Calculated properties

Q: What does revTPSS give for Y₃ScS₄ (space group Pm-3m)?
A: The volume is 20.2 Å³/atom.

Q: What does DFT-PBEsol give for Lu₃TlC (space group Pm-3m)?
A: The volume is 21.0 Å³/atom.

Task: estimate the DFT-HSE06 result for CaB₂O₄ (space group Cccm).
Answer: computed band gap 7.35 eV

Task: estimate the revTPSS result for Fr₂RbH₃ (space group I4/mmm) (-3% equibiaxial strain in (100), other strain components zero).
Answer: energy relative to the unstrained cell 5.056 meV/atom and mean in-plane stress, positive in tension -0.814 GPa

In experiments on unstrained BaO (NaCl type, Fm-3m), the smallest direct gap is 3.98 eV (single crystal, 2 K, direct gap at X point).
Q: What does SCAN give for NiAs-type BaO (space group P6₃/mmc) (ε = +2.4% along [1-100], all other strain components zero)?
A: The computed smallest direct gap is 2.886 eV.

Q: What does vdW-DF give for ordered Sr₀.₂₅Ca₀.₇₅S (space group P4/mmm)?
A: The volume is 25.5 Å³/atom.

Task: estimate the DFT-PBEsol result for TaCr₂ (space group Fd-3m).
Answer: density of states within about 0.2 eV of the Fermi level 1.012 states/eV per atom, shear modulus (Hill average) 83.13 GPa, Young's modulus (Hill average) 225.6 GPa, elastic constant C11 359.4 GPa, elastic constant C12 215.1 GPa and elastic constant C44 91.35 GPa

Task: estimate the HSE06+BSE result for trirutile ZnTa₂O₆ (ε_[001] = +3%, uniaxial).
Answer: refractive index at 589 nm with excitons 2.384

Q: What does DFT-r2SCAN give for BaCaPBr (space group R-3m)?
A: The density is 3.507 g/cm³, the mean distance to the nearest neighbour is 3.052 Å, the lattice constant a is 4.875 Å and the mean distance from the P site to its 4 nearest neighbours is 2.926 Å.

Q: What does r²SCAN+SOC give for MoW₃Ir₂Cu₂ (space group C222)?
A: The volume is 14.3 Å³/atom.

Q: What does DFT-PBEsol give for Cs2RbKH4 (space group P4/mmm)?
A: The transverse speed of sound in a polycrystal is 1.677 km/s and the elastic Debye temperature is 181.9 K.

Q: What does PET-MAD-S 1.6 (machine-learned potential) give for In₂GeTe (space group I-42d)?
A: The elastic constant C44 is 27.33 GPa, the Poisson's ratio (Hill average) is 0.306, the longitudinal speed of sound in a polycrystal is 3.594 km/s, the transverse speed of sound in a polycrystal is 1.899 km/s and the elastic Debye temperature is 198.2 K.

Task: estimate the DFT (LDA) result for GaB₄As₄Sb (space group I-4) (remark: doubtful: it includes the strain energy of another functional's geometry).
Answer: formation energy 0.07 eV/atom

Task: estimate the DFT-PBEsol result for Nb₄RuAlN₂ (space group P-6m2) (remark: without LO-TO splitting).
Answer: highest zone-center phonon frequency 580 cm-1

Q: What does DFT-r2SCAN give for V2O (space group P-3m1)?
A: The density of states within about 0.2 eV of the Fermi level is 0.649 states/eV per atom and the mean Fermi velocity is 2.706 10⁵ m/s.

Task: estimate the DFT-PBEsol result for SnGeSi2O8 (space group Cmm2).
Answer: bulk modulus 246 GPa

Experiment gives SnNb2O6 (C2/c) a volume of 12.87 Å³/atom (diffraction).
Q: What does DFT-PBEsol give for SnNb₂O₆ (space group C2/c)?
A: The volume is 12.9 Å³/atom.

Q: What does SevenNet-l3i5 (machine-learned potential) give for MgCu₂Ga (space group P4/mmm) (remark: doubtful: it relaxed to a cell whose proportions differ from the given one's by over 8%)?
A: The elastic constant C44 is 34.94 GPa, the Poisson's ratio (Hill average) is 0.364, the longitudinal speed of sound in a polycrystal is 4.448 km/s, the transverse speed of sound in a polycrystal is 2.058 km/s and the elastic Debye temperature is 284.8 K.

Task: estimate the TASK result for Ag₃BiTe₄ (space group C2/m).
Answer: density of states within about 0.2 eV of the Fermi level 0.342 states/eV per atom

Q: What does DFT (LDA) give for ordered In₀.₈Al₀.₂P (space group R3m) (remark: doubtful: it includes the strain energy of another functional's geometry)?
A: The formation energy is -0.27 eV/atom.

Q: What does DFT-PBEsol give for HgPbF₆ (space group R-3)?
A: The lowest optical phonon at the zone centre (negative if imaginary) is 74.57 cm⁻¹.

Q: What does MACE-MPA-0 (machine-learned potential) give for BaPdSi₃ (space group I4mm)?
A: The volume is 20.2 Å³/atom.

Task: estimate the vdW-DF-C09 result for Ni₂Co₃Pd (space group P-6m2) (-1.5% equibiaxial strain in (11-20), other strain components zero).
Answer: net magnetic moment 1.13 μB/atom

Q: What does optPBE-vdW give for NaAuICl (space group R3m)?
A: The hole mass (harmonic mean over directions) is 1.174 m_e.